Cs₂LiVO₄ (cesium lithium vanadium oxide) (space group Cmc2₁) by r2SCAN+rVV10 -> volume 18.4 Å³/atom [experimental value: volume = 19.02 Å³/atom (diffraction)]
Ti₃LiAs₂Te₂ (space group R3̄m) by r2SCAN+rVV10 -> volume 19.8 Å³/atom
SbI₃ (space group P6₃/mmc) by HSE06+D3 -> theoretical least direct gap 2.52 eV, density 4.73 g/cm³, energy above competing phases 170 meV/atom [experimental value: SbI3 (R-3): band gap = 2.3 eV; SbI3 (hexagonal, R-3): density = 4.917 g/cm³ (290 K)]
TlInCl₂ (thallium indium chloride) (space group P2₁) by r2SCAN+rVV10 -> magnetic moment 0.00 μB/atom
chalcopyrite-type BeSiP₂ by DD-r2SCANH -> excess of the least direct gap over the band gap by DD-r2SCANH 0.00 eV
GdMgRh2 (space group Fm-3m) by GGA-PBE -> volume 18.0 Å³/atom
GeAs₄Te₅ (space group P3m1) by r2SCAN+rVV10 -> volume 27.6 Å³/atom
AlVO₄ (aluminum vanadium oxide) (space group C2/m) by r²SCAN -> volume 10.6 Å³/atom